First-principles data

## low-temperature LaIr2Si2
GGA-PBEsol results
energy of formation: -1.08 eV/atom

## rhombohedral RbO3Cl [R3m, No. 160]
PBE+D3(BJ) results
energy of formation: -0.81 eV/atom
observed: formation enthalpy = -392.4 kJ/mol (298 K)

## rhombohedral SrSi2 [R-3m, No. 166]
GGA-PBEsol results
energy of formation: -0.36 eV/atom
observed: SrSi2 (I41/amd): formation enthalpy = -0.4177 eV/atom (298 K, Knudsen effusion mass spectrometry and weight loss)

## Ag2AuGe [F-43m]
GGA-PBEsol results
energy of formation: 0.03 eV/atom

## zincblende HgTe
PET-OMAD-S+D3(BJ) (machine-learned potential) results
energy of formation: -0.04 eV/atom
observed: formation enthalpy = -32.2 kJ/mol (cubic, 298 K)

## orthorhombic NaLi5S3 [Imm2, No. 44]
GGA-PBEsol results
energy of formation: -1.28 eV/atom

## tetragonal Cu2PdH2 [I4/mmm, No. 139]
GGA-PBEsol results
energy of formation: 0.01 eV/atom

## cubic PtAuCu6 [Fm-3m, No. 225]
LDA results
energy of formation: -0.08 eV/atom

## trigonal SrMg2As2 [P-3m1, No. 164]
GGA-PBEsol results
energy of formation: -0.96 eV/atom

## AlB2 [P6/mmm]
GGA-PBEsol results
energy of formation: -0.07 eV/atom
observed: formation enthalpy = -16 kcal/mol (298 K)

## trigonal AuCu2In [P-3m1, No. 164]
AM05 results
energy of formation: 0.17 eV/atom

## PtCd [P4/mmm]
LDA results
energy of formation: -0.35 eV/atom

## Cs2GeCl6 [Fm-3m]
r²SCAN results
energy of formation: -1.65 eV/atom
observed: formation enthalpy = -1451 kJ/mol, or -1.671 eV/atom (single crystal, 298 K)

## trigonal NiRu2Ga3 [P-3m1, No. 164]
LDA results
remark: doubtful: it includes the strain energy of another functional's geometry
energy of formation: -0.37 eV/atom

## hexagonal ordered WGe0.5Si0.5 [P-6m2, No. 187]
PET-MAD-S 1.6 (machine-learned potential) results
energy of formation: 0.08 eV/atom

## PbCdSe2 [R-3m]
PET-OMAD-S (machine-learned potential) results
energy of formation: -0.50 eV/atom

## rhombohedral W5Ti3 [R32, No. 155]
PET-OMat-S (machine-learned potential) results
energy of formation: 0.04 eV/atom

## tetragonal Sb3AlP4 [P-4m2, No. 115]
r²SCAN results
energy of formation: 0.20 eV/atom

## tetragonal HfNbC2 [P4/mmm, No. 123]
GGA-PBEsol results
energy of formation: -0.84 eV/atom

## hexagonal SrMgSi [P-6m2, No. 187]
GGA-PBEsol results
energy of formation: -0.26 eV/atom

## tetragonal GaAl2P2As [I-4m2, No. 119]
GGA-PBEsol results
energy of formation: -0.46 eV/atom

## trigonal AgCuAl2 [P3m1, No. 156]
SevenNet-0 (machine-learned potential) results
energy of formation: -0.04 eV/atom

## tetragonal WGeSi [I4mm, No. 107]
rSCAN results
energy of formation: -0.06 eV/atom

## KTiS2 [P-3m1]
r²SCAN results
energy of formation: -1.56 eV/atom

## rhombohedral ordered Ta0.4Nb0.6 [R-3m, No. 166]
r²SCAN results
energy of formation: 0.00 eV/atom

## Ca2NH [R-3m]
PET-OMAD-S (machine-learned potential) results
energy of formation: -0.89 eV/atom

## cubic Zr3NbC4 [Pm-3m, No. 221]
PET-OMAD-S (machine-learned potential) results
energy of formation: -0.89 eV/atom

## tetragonal ZrPt2Si2 [I4/mmm, No. 139]
GGA-PBEsol results
energy of formation: -0.89 eV/atom

## tetragonal Ru2CuAl [I-4m2, No. 119]
LDA results
energy of formation: -0.08 eV/atom

## trigonal Pb2SnS2Se [P-3m1, No. 164]
rev-vdW-DF2 results
energy of formation: -0.60 eV/atom

## tetragonal TlInSe2 [I4/mcm]
LDA results
energy of formation: -0.47 eV/atom

## hexagonal LaZn5 [P6/mmm, No. 191]
GGA-PBEsol results
energy of formation: -0.31 eV/atom
observed: formation enthalpy = -188.4 kJ/mol (powder, 298 K, solution calorimetry in liquid tin)